compound & symmetry & system & method & ionization potential (IP) [eV] & experiment \\
\hline
CaBO₂(OH) & P2₁/c & (102̄) surface plane & r²SCAN & 6.04 & - \\
orthorhombic Sb2Se3 & Pnma & (100) surface & r2SCAN+rVV10 & 5.32 & ionisation energy 5.13 eV (orthorhombic, Pbnm setting, (100) face, XPS valence band edge and secondary electron cut-off) \\
BaThN₂ & P6₃/mmc & (101̄0) surface plane & r²SCAN & 1.94 & - \\
Cs₂CoSe₂ & Ibam & (010) surface plane & r²SCAN & 2.55 & - \\